DFT results

Formula  Symmetry  Theory  Remark  B0 [GPa]  measured
ScRhAu4  C2/m  PET-OMAD-S (machine-learned potential)  -  166  -
SrMgCu  P4/nmm  PET-OMAD-S (machine-learned potential)  -  31  -
HfZn7  No. 225  HSE06  -  80  -
CaZrZnGa  No. 216  MACE-MPA-0 (machine-learned potential)  -  61  -
V7W  I4/mmm  PET-OMat-S (machine-learned potential)  -  179  -
Sr3Lu4O9  No. 146  SevenNet-0 (machine-learned potential)  -  116  -
ScNiCuZn  No. 216  PBEsol  -  127  -
YCs2BiSeS3  No. 6  PBEsol  -  41  -
ordered AgGe0.5Si0.5Te2  No. 42  PBEsol  -  39  -
Zr2TaCN  No. 5  PBEsol  -  231  -
Mg3Hg2ZnTe6  No. 156  PET-MAD-S 1.6 (machine-learned potential)  -  38  -
ordered Fe4CoSn0.5Ge0.5  No. 139  PET-OMat-S (machine-learned potential)  -  119  -
KScS2  No. 164  PBEsol  -  52  -
ordered Mg0.5Cd0.5PbN2  No. 82  SevenNet-l3i5 (machine-learned potential)  -  101  -
MgBeGe2AsP3  No. 1  PBEsol  -  74  -
ordered LiBaP0.5As0.5  No. 187  MACE-MPA-0 (machine-learned potential)  -  44  -
Mo5RuRhAl  No. 25  PET-OMat-S (machine-learned potential)  -  241  -
zinc-blende BeTe  -  PET-OMAD-S (machine-learned potential)  -  58  bulk modulus = 66.8 GPa (zinc blende (B3), powder, 300 K)
ordered BaTe0.5SeS0.5  No. 1  MACE-MPA-0 (machine-learned potential)  -  26  -
Ag3Cu2In  No. 187  PET-OMat-S (machine-learned potential)  -  85  -
ordered NaIn0.5Al0.5Se1.5S0.5  No. 1  PET-OMAD-S (machine-learned potential)  -  26  -
TaPd6Sb  No. 123  PBEsol  -  198  -
Au2PtIn  No. 139  PBEsol  -  166  -
MnPSe  No. 31  MACE-MPA-0 (machine-learned potential)  doubtful: it relaxed to a cell whose proportions differ from the given one's by over 8%  72  -